Q: What does DFT-r2SCAN give for InAuHf<sub>6</sub> [Pm-3]?
A: The calculated energy gap is 0.00 eV.

Q: What does DFT-HSE06 give for VNa<sub>3</sub>Cl<sub>6</sub> [C2]?
A: The calculated energy gap is 3.01 eV.

Task: estimate the DFT-r2SCAN result for Pd<sub>6</sub>Sc<sub>5</sub>Ca [Cmmm].
Answer: calculated energy gap 0.00 eV

Task: estimate the DFT-HSE06 result for perovskite ZnKF<sub>3</sub> [Pm-3m].
Answer: calculated energy gap 6.36 eV

Task: estimate the DFT-HSE06 result for YRb<sub>2</sub>P<sub>2</sub>S<sub>7</sub> [C2].
Answer: calculated energy gap 3.25 eV

Q: What does DFT-HSE06 give for Ce<sub>2</sub>SeCl<sub>2</sub>F<sub>2</sub> [R-3m]?
A: The calculated energy gap is 3.65 eV.

Q: What does DFT-HSE06 give for Ag<sub>2</sub>BaSe<sub>2</sub> [I4/mmm]?
A: The calculated energy gap is 1.65 eV.

Q: What does DFT-HSE06 give for SrCaGa2N2 [P4mm]?
A: The calculated energy gap is 0.00 eV.

Task: estimate the DFT-HSE06 result for K3NaOsO6 [R-3c].
Answer: calculated energy gap 2.63 eV

Q: What does DFT-r2SCAN give for Ag<sub>5</sub>MgY<sub>4</sub> [P4/mmm]?
A: The calculated energy gap is 0.00 eV.

Task: estimate the DFT-HSE06 result for AgTeO<sub>4</sub> [P2<sub>1</sub>/c].
Answer: calculated energy gap 1.58 eV

Task: estimate the DFT-HSE06 result for WNa<sub>6</sub>P<sub>4</sub> [P6<sub>3</sub>mc].
Answer: calculated energy gap 1.88 eV

Q: What does DFT-r2SCAN give for VLi<sub>6</sub>O<sub>5</sub>Cl [F-43m]?
A: The calculated energy gap is 3.76 eV.

Task: estimate the DFT-HSE06 result for BaSn2Bi [Cm].
Answer: calculated energy gap 0.00 eV

Task: estimate the DFT-HSE06 result for BaAs<sub>2</sub>O<sub>6</sub> [C2/c].
Answer: calculated energy gap 5.00 eV

Task: estimate the DFT-r2SCAN result for TaW2 [C2/m].
Answer: calculated energy gap 0.00 eV

Task: estimate the DFT-HSE06 result for DyTeI [Pmmn] (remark: 4f levels left out).
Answer: calculated energy gap 1.99 eV

Q: What does DFT-HSE06 give for ZnPbTl<sub>2</sub>F<sub>6</sub> [R-3]?
A: The calculated energy gap is 4.77 eV.

Q: What does DFT-HSE06 give for NpRb<sub>2</sub>Cl<sub>4</sub>F<sub>2</sub> [C2/m]?
A: The calculated energy gap is 3.76 eV.

Task: estimate the DFT-r2SCAN result for half-Heusler HfIrBi [F-43m].
Answer: calculated energy gap 0.00 eV

Task: estimate the DFT-HSE06 result for PuTlNaCl<sub>6</sub> [P-31c].
Answer: calculated energy gap 1.85 eV

Task: estimate the DFT-HSE06 result for SrAuF4 [I4/mcm].
Answer: calculated energy gap 3.06 eV

Task: estimate the DFT-r2SCAN result for Ca<sub>2</sub>N<sub>2</sub>I [C2/c].
Answer: calculated energy gap 0.21 eV

Q: What does DFT-HSE06 give for TbDyI6 [C2] (remark: 4f levels left out)?
A: The calculated energy gap is 3.51 eV.

Q: What does DFT-HSE06 give for Pb<sub>2</sub>Na<sub>2</sub>CsBr<sub>7</sub> [I4/mmm]?
A: The calculated energy gap is 2.60 eV.

Task: estimate the DFT-HSE06 result for tetragonal WO<sub>3</sub> [P4/ncc].
Answer: calculated energy gap 2.37 eV
In the lab, WO3 (monoclinic, P21/c) shows a band gap of 2.61 eV (powder, UV-vis diffuse reflectance).

Task: estimate the DFT-HSE06 result for C<sub>6</sub>H<sub>12</sub>N<sub>10</sub>O<sub>3</sub> [P-1].
Answer: calculated energy gap 5.41 eV

Q: What does DFT-HSE06 give for Er<sub>4</sub>I<sub>5</sub> [C2/m] (remark: 4f levels left out)?
A: The calculated energy gap is 0.00 eV.

Task: estimate the r2SCAN+U+rVV10 result for Fe<sub>2</sub>YBr<sub>8</sub> [Cm].
Answer: calculated energy gap 1.19 eV

Q: What does DFT-HSE06 give for AgPm<sub>2</sub>KS<sub>4</sub> [Cmcm] (remark: 4f levels left out)?
A: The calculated energy gap is 2.10 eV.

Q: What does DFT-HSE06 give for GdBi2O4Br [P4/mmm]?
A: The calculated energy gap is 2.24 eV.

Q: What does DFT-r2SCAN give for CaV2Al4 [I4/mmm]?
A: The calculated energy gap is 0.00 eV.